Q: What does r²SCAN give for a (001) slab of Ni1 P1 Sc1 in Pnma (t_film = 3.5 Å)?
A: The ⟨dNN⟩ is 2.299 Å, the slab thickness d between the centres of the outermost atoms is 2.401 Å and the shortest interatomic distance is 2.139 Å.

Task: estimate the GGA-PBEsol result for Co2 Sc1 Sn1 in P4/mmm.
Answer: volume per atom 14.4 Å³ per atom
As measured, Co2 Sc1 Sn1 (Fm-3m) has a volume of 14.81 Å³/atom (diffraction).